DFT results

- cubic ordered AlSb$_{0.25}$As$_{0.75}$ (P$\bar{4}$3m, cubic), ε$_{biax}$ = +0.75% in the (001) plane: PET-OMAD-S+D3(BJ) (machine-learned potential) volume per atom 23.8 Å^3/atom
- tetragonal ordered Ba$_{0.5}$Sr$_{0.5}$HfO$_{3}$ (P4/mmm, tetragonal), under 2.5 GPa pressure: PET-OMat-S (machine-learned potential) volume per atom 14.3 Å^3/atom
- rhombohedral Al2 Bi1 P1 (R3m, rhombohedral), ε$_{biax}$ = -0.75% in the (11$\bar{2}$0) plane: PET-OMat-S (machine-learned potential) volume per atom 26.3 Å^3/atom
- rhombohedral copper tin fluoride (CuSnF$_{6}$) (R$\bar{3}$, rhombohedral): PET-OMat-S (machine-learned potential) volume per atom 14.0 Å^3/atom [measured: volume = 13.12 Å³/atom (diffraction)]
- hexagonal hafnium tungsten nitride (HfWN$_{2}$) (P$\bar{6}$m2, hexagonal), ε$_{biax}$ = +3% in the (0001) plane: optB88-vdW volume per atom 11.2 Å^3/atom
- orthorhombic aluminum gallium nitride (AlGa$_{2}$N$_{3}$) (Cmc2$_{1}$, orthorhombic), +3.6% uniaxial strain parallel to [010]: DFT (PBEsol) volume per atom 11.3 Å^3/atom
- trigonal ordered InP$_{0.25}$As$_{0.5}$Sb$_{0.25}$ (P3m1, trigonal), ordered P3m1 structure with 40% unlike-atom pairs: DFT (PBEsol) volume per atom 29.0 Å^3/atom
- Ge3SnO8 (P2/m): rigid-ion Morse (force field) volume per atom 10.0 Å^3/atom
- fluorite CdF2 (Fm-3m), at 8 GPa: r2SCAN meta-GGA volume per atom 12.4 Å^3/atom [measured: CdF2 (Fm-3m) at ambient pressure: volume = 13.03 Å³/atom (diffraction)]
- tetragonal perovskite PbVO$_{3}$, ε$_{biax}$ = +1.5% in the (001) plane: r2SCAN meta-GGA volume per atom 13.6 Å^3/atom [measured: unstrained PbVO3 (P4mm): volume = 13.53 Å³/atom (300 K, diffraction)]
- trigonal Al2 Cl1 N1 (P3m1, trigonal): rVV10 volume per atom 18.7 Å^3/atom
- hexagonal MnBi intermetallic (P6$_{3}$/mmc, hexagonal), under 6 GPa pressure: DFT-LDA volume per atom 18.7 Å^3/atom [measured: MnBi (P63/mmc) at ambient pressure: volume = 24.50 Å³/atom (diffraction)]
- GeBiSb3S7 (P3m1), at 1 GPa: DFT-LDA volume per atom 22.0 Å^3/atom
- tetragonal strontium iron niobium oxide (Sr$_{2}$FeNbO$_{6}$) (P4/mmm, tetragonal): r2SCAN meta-GGA volume per atom 12.7 Å^3/atom
- hexagonal zinc sulfide (ZnS) (P6$_{3}$mc, hexagonal), -0.75% uniaxial strain parallel to [0001]: Stillinger-Weber (force field) volume per atom 19.7 Å^3/atom [measured: unstrained ZnS (16-layer polytype, P63mc): volume = 19.78 Å³/atom (diffraction)]
- high quartz (SiO$_{2}$), ε$_{biax}$ = +0.5% in the (0001) plane: PET-OMat-S (machine-learned potential) volume per atom 14.1 Å^3/atom [measured: unstrained SiO2 (P6222): volume = 13.23 Å³/atom (diffraction)]
- GaAl4Sb5 (Cm): MACE-MPA-0 (machine-learned potential) volume per atom 29.9 Å^3/atom
- rhombohedral zirconium carbide (ZrC) (R3m, rhombohedral): DFT (PBE) volume per atom 16.4 Å^3/atom [measured: ZrC (Fm-3m): volume = 12.98 Å³/atom (298 K, diffraction)]
- monoclinic Na$_{2}$CO$_{3}$, ε$_{biax}$ = -0.75% in the (001) plane: DFT (PBE) volume per atom 11.9 Å^3/atom [measured: unstrained Na2CO3 (C2/m): volume = 11.52 Å³/atom (diffraction)]
- siderite (FeCO3) (R-3c), -3% uniaxial strain along [1-100]: DFT (PBEsol) volume per atom 9.3 Å^3/atom [measured: unstrained FeCO3 (R-3c): volume = 9.77 Å³/atom (diffraction)]
- tetragonal ordered Hf$_{0.5}$Zr$_{0.5}$N (P4/nmm, tetragonal): DFT (PBEsol) volume per atom 11.6 Å^3/atom
- RuNiGeSi (P21/m), +4.5% biaxial strain in the (010) plane: DFT (PBE) volume per atom 14.4 Å^3/atom
- rhombohedral gallium iron oxide (GaFeO$_{3}$) (R32, rhombohedral), ε$_{biax}$ = -1.2% in the (11$\bar{2}$0) plane: CHGNet 0.3.0 (machine-learned potential) (remark: not the ground state) volume per atom 10.2 Å^3/atom
- rhombohedral silver copper bromide (Ag$_{3}$CuBr$_{4}$) (R$\bar{3}$m, rhombohedral): DFT-LDA volume per atom 21.1 Å^3/atom
- rhombohedral PtAl$_{7}$ intermetallic (R$\bar{3}$m, rhombohedral): EAM (force field) (remark: doubtful: it relaxed to a cell whose proportions differ from the given one's by over 8%) volume per atom 16.1 Å^3/atom
- tetragonal RuNiAl$_{2}$ intermetallic (P4/mmm, tetragonal), under 6 GPa pressure: revPBE volume per atom 12.7 Å^3/atom
- orthorhombic bismuth niobium oxide (BiNbO$_{4}$) (Cmmm, orthorhombic): DFT (PBEsol) volume per atom 14.0 Å^3/atom [measured: BiNbO4 (P-1): volume = 13.55 Å³/atom (diffraction)]
- wurtzite ZnO (P63mc), +1% uniaxial strain along [0001]: PET-OMAD-S (machine-learned potential) volume per atom 11.8 Å^3/atom [measured: unstrained ZnO (P63mc): volume = 11.90 Å³/atom (293 K, diffraction)]
- monoclinic Bi1 Sb1 Se1 Te2 (Cm, monoclinic): PBE+D3 volume per atom 32.3 Å^3/atom
- rhombohedral TiMoNi$_{3}$Al$_{3}$ intermetallic (R3m, rhombohedral): DFT (PBEsol) volume per atom 13.1 Å^3/atom
- orthorhombic platinum cobalt germanide (Pt$_{2}$CoGe$_{2}$) (Amm2, orthorhombic), under 2.5 GPa pressure: SevenNet-0 (machine-learned potential) volume per atom 15.1 Å^3/atom
- zinc-blende GaP: PBE+D3 volume per atom 20.9 Å^3/atom [measured: volume = 20.24 Å³/atom (diffraction)]